First-principles data

1. Sc6TaO12 [R-3]: MACE-MPA-0 (machine-learned potential) wavenumber of the lowest-lying optical phonon at the Brillouin zone centre (negative if imaginary) 126.8 cm^-1
2. UCu2Ge2 [P4/nmm]: GGA-PBEsol volumetric mass density 10.42 g/cc, mean nearest-neighbour distance 2.505 Å, unit-cell parameter a 4.092 Å, c-axis length 9.716 Å, Ge-site bond distance averaged over the first neighbor shell 2.400 Å
3. C6H3F3 [C2/c]: HSE06+D3 unit-cell parameter a 8.049 Å, b lattice parameter 10.83 Å, c-axis length 7.313 Å, volumetric mass density 1.653 g/cc, mean nearest-neighbour distance 1.211 Å, β (conventional cell) 123.6 deg; vs experiment: a = 7.424, b = 11.59, c = 7.047 Å (single crystal, 233 K, single-crystal X-ray diffraction, on the paper's own axes)
4. Ti4FeRh [P4/mmm]: AM05 V/N 14.3 A^3/atom
5. PtRhNiAl3 [P4mm], +2.4% uniaxial strain along [110]: HSE computed bandgap energy 0.00 eV
6. 2H-WSe2 [P63/mmc], +2.25% shear strain between [11-20] and [1-100]: r2SCAN+rVV10 harmonic average of the effective mass of holes over crystal directions 0.827 m₀, energy difference ΔE with respect to the unstrained lattice 2.608 meV atom⁻¹, shear stress σs 1.788 GPa; vs experiment: WSe2 (2H (Bernal-stacked) bilayer, P63/mmc): hole mass 0.38 m_e (few layers, 2 layers, scanning SET compressibility)
7. Lu2S2Te [Immm]: rSCAN conduction-band effective mass 0.35 m₀
8. HfWTi3C5 [R3m], at 2 GPa: r²SCAN unit-cell parameter a 3.103 Å, c-axis length 38.05 Å, volumetric mass density 8.887 g/cc, mean nearest-neighbour distance 2.182 Å, min. Hf–1NN distance 2.252 Å, distance from Hf to its farthest first-shell neighbor 2.264 Å
9. In4Al3P4Bi3 [R3m]: MACE-MPA-0 (machine-learned potential) elastic stiffness coefficient c44 15.66 GPa, VRH Poisson's ratio 0.361, longitudinal sound velocity vl (polycrystalline) 3.852 km s⁻¹, polycrystalline transverse sound velocity 1.795 km s⁻¹, θD from the mean sound velocity 196.2 K
10. Hg4SSe2Te [Pmm2], at 2 GPa: GGA-PBEsol V/N 28.3 A^3/atom
11. CH4N2O [P21212]: RS-DDH computed min. direct gap 9.079 eV
12. Al2CoSn [P63/mmc]: MS-PBEl computed bandgap energy 0.00 eV
13. VCd12 [Im-3]: r²SCAN unit-cell parameter a 8.283 Å, volumetric mass density 8.182 g/cc, mean nearest-neighbour distance 2.987 Å
14. AgSc4AlSe8 [P-42m], +2.4% uniaxial strain along [100], other dimensions held: HSE mean nearest-neighbour distance 2.495 Å, min. Ag–1NN distance 2.689 Å, distance from Ag to its farthest first-shell neighbor 2.689 Å
15. Nb6Cr [C2/m], +1% biaxial strain in the (010) plane: PET-MAD-S 1.6 (machine-learned potential) V/N 17.4 A^3/atom
16. GeH3Cl [Cmc21]: MACE-MPA-0+D3(BJ) (machine-learned potential) (remark: doubtful: it relaxed to a cell whose proportions differ from the given one's by over 8%) V/N 17.4 A^3/atom
17. KNaPH [P3m1], -1.5% uniaxial strain along [11-20]: r²SCAN harmonic average of the effective mass of holes over crystal directions 1.133 m₀, energy difference ΔE with respect to the unstrained lattice 0.714 meV atom⁻¹, uniaxial stress (tension positive) -0.653 GPa
18. Ta2SnSi3C6 [P1]: optB88-vdW density of electronic states g(E) within roughly 0.4 eV on either side of the Fermi level 0.272 states/eV per atom
19. Hf5SnN8 [F-43m]: r²SCAN incompressibility 221 GPa
20. Hf2VIn [P4/mmm], +0.5% biaxial strain in the (001) plane: r²SCAN reflectivity R(λ = 589 nm) 47.73 %, optical constant n at 589 nm 4.000, 589 nm extinction coefficient 2.369, optical constant n at 193 nm 1.093, 193 nm extinction coefficient 2.078
21. MgZn4STe4 [I-4m2], +3% uniaxial strain along [110]: HSE computed min. direct gap 2.148 eV, energy difference ΔE with respect to the unstrained lattice 3.061 meV atom⁻¹, uniaxial stress (tension positive) 1.301 GPa
22. MgP4O8 [P-1]: r²SCAN reflectivity R(λ = 589 nm) 11.65 %, optical constant n at 589 nm 2.036, 589 nm extinction coefficient 0.029, optical constant n at 193 nm 2.005, 193 nm extinction coefficient 0.803
23. NaB6C [Amm2], +1% biaxial strain in the (001) plane: DD-r2SCANH (remark: doubtful: the k-points may have missed a band edge, or a crossing of bands) computed bandgap energy 2.56 eV
24. LiBSe2 [I-42d]: SevenNet-l3i5 (machine-learned potential) V/N 18.2 A^3/atom